Computed values

* Sn2PbCd2S5 in #12: PET-MAD-S 1.6+D3(BJ) (machine-learned potential) V/N 23.0 Å³/atom
* WMo2Ga in #131: DFT-HSE06 V/N 15.0 Å³/atom
* BaAgCuAs2 in #129: DFT-PBEsol V/N 20.6 Å³/atom
* Ba4SrCa3Bi4 in #121: DFT-HSE06 V/N 40.7 Å³/atom
* MoSiGe in #153: DFT-PBEsol V/N 14.0 Å³/atom
* Zr3Co3ZnHg2 in #38: DFT-r2SCAN (remark: doubtful) V/N 16.9 Å³/atom
* Ca2Fe2O4BrCl in #8: DFT-PBEsol V/N 16.1 Å³/atom
* MgHfTiO5 in #36: SevenNet-0 (machine-learned potential) V/N 12.6 Å³/atom
* MgHg4SeTe4 in #44: AM05 V/N 34.2 Å³/atom
* Sc4SbTe2S2 in #12: DFT-PBEsol V/N 23.3 Å³/atom
* HfMnRhGe in #216: SevenNet-l3i5 (machine-learned potential) V/N 14.8 Å³/atom
* Zr6Ti12O in #166: DFT-PBEsol V/N 17.8 Å³/atom
* ZrHg in P4/mmm: DFT-PBEsol V/N 20.6 Å³/atom [measured: volume = 20.65 Å³/atom (diffraction)]
* Sc2CuSe in #63: DFT-r2SCAN V/N 19.1 Å³/atom
* Tl2ZnSnS4 in #5: DFT-PBEsol V/N 25.8 Å³/atom
* Cs2Pt3S4 in #69: DFT-PBEsol V/N 26.4 Å³/atom [measured: volume = 26.22 Å³/atom (diffraction)]
* CsHg2TlTeSe3 in #1: PET-MAD-S 1.6+D3(BJ) (machine-learned potential) V/N 35.8 Å³/atom
* NiIn2 in #70: MACE-MPA-0 (machine-learned potential) V/N 18.8 Å³/atom
* Ti5RuFe4 in #123: DFT-PBEsol V/N 12.8 Å³/atom
* Ta3S4 in #176: DFT-PBEsol V/N 18.6 Å³/atom
* ordered Ba0.75Ca0.25S in #65: DFT-r2SCAN V/N 30.6 Å³/atom
* Ta8Zn in #139: DFT-PBEsol V/N 17.3 Å³/atom
* BaSn2O3 in #15: r²SCAN+D3(BJ) V/N 20.5 Å³/atom
* Mg4ZnIn5 in P4/mmm: DFT-r2SCAN V/N 22.1 Å³/atom